Simulation summary

DFT-PBE predicts that rhombohedral Ca₂Si₃C (R32) has a volumetric mass density of 2.723 g/cc, a mean nearest-neighbour (NN) spacing of 2.305 Å, an a-axis lattice constant of 8.360 Å, a c lattice constant of 10.66 Å and an average distance from the Ca site to the atoms in its nearest-neighbour shell of 3.281 Å. optB88-vdW predicts that monoclinic CdPb₃TeSe₃ (Cm) (constrained to the Pb₃GeTeSe₃ lattice) has a density of electronic states g(E) within roughly 0.2 eV on either side of the Fermi level of 0.036 states/eV per atom. MACE-MPA-0 (machine-learned potential) gives rhombohedral MoCoAl₁₀ (R-3) (uniaxial strain ε = -0.5% along [1-100]) an atomic volume of 14.7 Å^3/atom. DFT-PBE gives tetragonal SnSi₉ (I-4m2) (remark: doubtful: it includes the strain energy of another functional's geometry) a ΔHf of 0.07 eV per atom. MACE-MPA-0 (machine-learned potential) gives Cs2SnGeBr3Cl3 (Pmmm) an atomic volume of 35.7 Å^3/atom. MACE-MPA-0 (machine-learned potential) predicts that hexagonal CuCd₄As₃ (P-6m2) (under 1 GPa) (remark: doubtful: it relaxed to a cell whose proportions differ from the given one's by over 8%) has an atomic volume of 23.2 Å^3/atom. WC gives Ge4SnSe5 (I4/mmm) (remark: doubtful: it includes the strain energy of another functional's geometry) a ΔHf of -0.32 eV per atom. DFT-PBE predicts that WIrO6 (P4/mmm) (+1% biaxial strain in the (100) plane, other dimensions held) has a density of electronic states g(E) within roughly 0.2 eV on either side of the Fermi level of 0.418 states/eV per atom, an E_strained − E_unstrained of 3.994 meV atom⁻¹ and an average in-plane stress (tensile positive) of 4.832 GPa. PBE+D3(BJ) gives orthorhombic In₂B₄N₃P₃ (Amm2) an a-axis lattice constant of 6.671 Å, a cell length b of 3.182 Å, a c lattice constant of 17.10 Å, a volumetric mass density of 3.731 g/cc and a mean nearest-neighbour (NN) spacing of 1.698 Å. DFT-PBE predicts that cubic GaHg (P2₁3) (uniaxial strain ε = +1% along [001]) has a density of electronic states g(E) within roughly 0.2 eV on either side of the Fermi level of 0.446 states/eV per atom and a uniaxial tensile stress (negative in compression) of -0.097 GPa. In the lab, BaS (Fm-3m) shows a = 6.387 Å (rock-salt) and a density of 4.3 g/cm³ (cubic, 293 K). DFT (LDA) predicts that NaCl-type BaS has an a-axis lattice constant of 6.306 Å, a volumetric mass density of 4.486 g/cc and a mean nearest-neighbour (NN) spacing of 3.153 Å. When Si (phase not stated) at ambient pressure is measured, the electron mass is 0.19 m_e (smallest effective mass). GLLB-SC predicts that Si clathrate VIII (under 2 GPa) has an electron band mass of 0.51 m_e. PET-OMat-S (machine-learned potential) predicts that TiWAl2Co2 (Pm) has an atomic volume of 13.4 Å^3/atom. DFT-HSE06 gives Cs2TlPb3I9 (P-3m1) a theoretical lowest direct bandgap of 2.003 eV. In the lab, unstrained BaTiO3 (P4mm) shows an electron mass of 6.5 m_e. DFT-PBEsol predicts that rhombohedral BaTiO₃ (uniaxial strain ε = +0.8% along [0001]) (remark: doubtful) has an electron band mass of 1.09 m_e. In experiments on ZnSe (zincblende, F-43m), the highest zone-centre phonon is 207 cm⁻¹ (Raman scattering). PBEsol+D3 gives wurtzite ZnSe (remark: without LO-TO splitting) an ω_max(Γ) of 239 1/cm. DFT-PBEsol predicts that ilmenite CoMnO₃ (uniaxial strain ε = +3% along [0001]) has a strain averaged over the two transverse directions of -0.916 %. mBJ predicts that rhombohedral NaAg₇O₄ (R-3m) has a directional harmonic mean hole mass ⟨1/mh*⟩⁻¹ of 0.821 m_e. DFT-PBEsol predicts that Ca2TiNbO6 (Pmm2) has an atomic volume of 12.1 Å^3/atom. HSE06+D3(BJ) predicts that cubic Hg₂O (Pn-3m) has a theoretical bandgap of 0.00 eV. PET-OMat-S (machine-learned potential) gives monoclinic FeCo₂NiB₂ (Cm) (strained +3.6% in shear between [010] and [100]) an E_strained − E_unstrained of 3.846 meV atom⁻¹ and a shear stress τ of 3.907 GPa. DFT-PBEsol predicts that triclinic Cs₄H₄Se₃SO₁₆ (P1) (strained +2.25% in shear between [100] and [010]) has a theoretical lowest direct bandgap of 3.722 eV. MACE-MPA-0 (machine-learned potential) gives tetragonal Ca₂TiRuO₆ (I4/m) a ΔHf of -2.61 eV per atom. DFT-PBE predicts that trigonal Mg₂PBr (P3m1) ((0001) biaxial strain, ε = -1.2%) has an E_strained − E_unstrained of 2.436 meV atom⁻¹ and an average in-plane stress (tensile positive) of -1.382 GPa.